{"compound": "B2 Fe3 Mn1", "space_group": "Fmm2, #42", "system": "(110) slab, 3.5 Å film", "method": "DFT-LDA", "surface energy [J/m^2]": 3.60}
{"compound": "zinc-blende CuCl", "space_group": "F-43m", "method": "DFT (PBE)", "mean atomic volume [Å^3/atom]": 19.9, "experiment": "volume 19.90 Å³/atom (diffraction)"}
{"compound": "hcp copper", "space_group": "P6₃/mmc, #194", "system": "(0001) slab, 12.5 Å film", "method": "DFT-LDA", "surface energy [J/m^2]": 2.20, "experiment": "Cu (Fm-3m): mean surface energy 1.67 J/m² (solid-vapour, used for boundary data at 1065 C)"}
{"compound": "Bi5SbTe8Se", "system": "sheet", "method": "HSE06 hybrid DFT", "remark": "doubtful", "ionisation energy [eV]": 5.71}
{"compound": "cubic Laves phase yttrium dialuminide", "system": "silicon-for-aluminum substitution, 1 in 16", "method": "r2SCAN meta-GGA", "energy of substitution [eV]": 0.05}
{"compound": "ordered In₁.₅Ga₀.₅O₃", "space_group": "R3, #146", "system": "neutral gallium vacancy defect, 40-atom cell", "method": "WC", "total magnetic moment per cell [μB]": 3, "largest single-site spin moment (m_max) [μB]": 0.389}
{"compound": "mercury telluride", "space_group": "I4̄m2, #119", "method": "PET-OMat-S (machine-learned potential)", "mean atomic volume [Å^3/atom]": 28.7, "experiment": "HgTe (F-43m): volume 33.50 Å³/atom (diffraction)"}
{"compound": "tin monoxide", "space_group": "Pmn2₁, #31", "system": "2D sheet, 4 layers", "method": "PBE+D3(BJ)", "average nearest-neighbor distance [Å]": 2.153, "out-of-plane distance between the outermost atoms [Å]": 19.98, "mean interlayer spacing ⟨d⟩ [Å]": 5.762}
{"compound": "willemite-II silicon nitride", "system": "neutral silicon vacancy defect, 28-atom cell, Si-rich", "method": "DFT (PBE)", "defect formation enthalpy ΔHf [eV]": 10.13}
{"compound": "Pt1 Se4 Ti1", "space_group": "P3̄m1, #164", "system": "sulfur-for-selenium substitution (next to 3 Ti), 1 in 16", "method": "rev-vdW-DF2", "remark": "doubtful: it includes the strain energy of another functional's geometry", "energy of substitution [eV]": -0.48}
{"compound": "BaZrO3", "space_group": "Cmmm", "system": "neutral Zr vacancy, under +0.8% of biaxial strain in the (110) plane, 30-atom cell, from the pure elements", "method": "DFT (PBEsol)", "remark": "doubtful: it includes the strain energy of another functional's geometry", "defect formation enthalpy ΔHf [eV]": 16.62}
{"compound": "ordered W₀.₂₅Mo₀.₇₅S₂", "space_group": "Pmm2, #25", "system": "neutral sulfur vacancy defect (site 1 of 4), 24-atom cell, from the pure elements", "method": "rev-vdW-DF2", "defect formation enthalpy ΔHf [eV]": 3.36}
{"compound": "ZrPtSi", "space_group": "Pnma", "system": "(001) surface, 7.5 Å film", "method": "DFT (PBEsol)", "surface energy [J/m^2]": 2.54}
{"compound": "HfZrNbN3", "space_group": "I4mm", "system": "(110) surface, 8.9 Å film", "method": "PET-OMat-S (machine-learned potential)", "surface energy [J/m^2]": 1.15}
{"compound": "Ge2SiN4", "space_group": "P21/m", "method": "DFT (PBE)", "average bond length from Si to its 4 closest atoms [Å]": 1.758}
{"compound": "ordered Mg₀.₅Zn₀.₅Si₀.₅Ge₀.₅O₃", "space_group": "R3, #146", "method": "PBE+D3", "ΔEf [eV atom⁻¹]": -2.30}
{"compound": "thallium arsenic selenide", "space_group": "R3m, #160", "system": "neutral arsenic vacancy defect, 28-atom cell, from the pure elements", "method": "DFT (PBE)", "defect formation enthalpy ΔHf [eV]": 1.53}
{"compound": "rocksalt lanthanum phosphide", "space_group": "Fm3̄m, #225", "system": "(001) slab, 9.1 Å film", "method": "DFT (PBEsol)", "electron work function [eV]": 3.52}
{"compound": "Ca1 In2 Si2", "space_group": "P4mm, #99", "method": "PW91", "remark": "doubtful: it includes the strain energy of another functional's geometry", "ΔEf [eV atom⁻¹]": 0.07}
{"compound": "Mg1 O4 Sn3", "space_group": "Amm2, #38", "system": "2D sheet, 1 layer", "method": "RPBE+D3", "remark": "doubtful: it includes the strain energy of another functional's geometry", "ΔEf [eV atom⁻¹]": -1.41}
{"compound": "Al1 C1 Nb1 Ti1", "space_group": "P6̄m2, #187", "system": "neutral titanium vacancy defect, 32-atom cell, from the pure elements", "method": "r2SCAN meta-GGA", "defect formation enthalpy ΔHf [eV]": 5.02}
{"compound": "strontium titanate", "space_group": "Amm2, #38", "system": "neutral oxygen vacancy defect (site 1 of 2), 40-atom cell, from the pure elements", "method": "vdW-DF2", "remark": "doubtful: it includes the strain energy of another functional's geometry", "defect formation enthalpy ΔHf [eV]": 5.62}
{"compound": "Mn2Fe2Co10NiPd", "space_group": "I4/mmm", "method": "PET-OMat-S (machine-learned potential)", "ΔEf [eV atom⁻¹]": 0.04}
{"compound": "ordered Sn₀.₂₅Si₀.₇₅", "space_group": "P6̄m2, #187", "system": "antimony-for-silicon substitution (next to 4 Si), 1 in 24", "method": "PET-OMAD-S (machine-learned potential)", "energy of substitution [eV]": 0.56}
{"compound": "ordered Ge₂Sn₀.₅Si₀.₅N₄", "space_group": "Pm, #6", "method": "DFT (PBE)", "mh* (harmonic average over directions) [m₀]": 1.667, "ΔH_mix relative to Ge₂SiN₄ (Pm) and Ge₂SnN₄ (Pm) [meV per atom]": 32.58}
{"compound": "Ga3AlN4", "space_group": "P3m1", "system": "Sn substituting for Al (site 1 of 2), 16.7% Sn", "method": "WC", "remark": "doubtful", "total magnetic moment per cell [μB]": 0.360, "largest single-site spin moment (m_max) [μB]": 0.059}
{"compound": "In2 N1 Sb1", "space_group": "R3m, #160", "method": "DFT (PBEsol)", "ΔEf [eV atom⁻¹]": 0.28}
{"compound": "Cu2Al3", "space_group": "P-3m1", "system": "neutral H interstitial, 30-atom cell", "method": "RPBE", "DOS within ~0.4 eV of EF [states/eV per atom]": 0.272}
{"compound": "ordered Sn₀.₅Ge₀.₅Sb₂Se₄", "space_group": "Cm, #8", "system": "2D sheet, 1 layer", "method": "HSE06@PBE", "remark": "doubtful: the step to a band edge, which was taken from another method's bands, may not hold here", "ionisation energy [eV]": 5.48}
{"compound": "WSnTe3Se", "space_group": "C2/m", "method": "PET-OMAD-S (machine-learned potential)", "remark": "doubtful: it relaxed to a cell whose proportions differ from the given one's by over 8%", "ΔEf [eV atom⁻¹]": -0.05}
{"compound": "lanthanum yttrium oxide", "space_group": "P3̄m1, #164", "system": "(112̄0) slab, 5.7 Å film", "method": "HSE06@PBE", "ionisation energy [eV]": 5.02}
{"compound": "calcium stannate", "space_group": "R3̄, #148", "system": "neutral antisite tin on the calcium sublattice, 30-atom cell", "method": "HSE06@PBE", "calculated widest gap in the density of states around EF [eV]": 2.290, "calculated energy gap between occupied and unoccupied states [eV]": 2.290, "experiment": "undoped CaSnO3 (R-3): band gap 4.4 eV (powder, optical absorption)"}